DFT results

When KBiSn2O6 in C2/m is calculated with r2SCAN+D3(BJ), the theoretical bandgap energy is 2.4 eV.
We ran HSE06@PBE on orthorhombic SrAl2HfO6 in No. 44 (external pressure of 3 GPa) and found that its theoretical bandgap energy is 5.9 eV.
When orthorhombic Ta2O5 in No. 55 is calculated with PBE0, the theoretical bandgap energy is 5.2 eV. In experiments on Ta2O5 (phase not stated), the band gap is 4.0 eV.
We ran HSEsol on cubic perovskite PbHfO3 and found that its theoretical bandgap energy is 3.4 eV. In the lab, PbHfO3 (perovskite, Pbam) shows a band gap of 3.4 eV (optical measurement).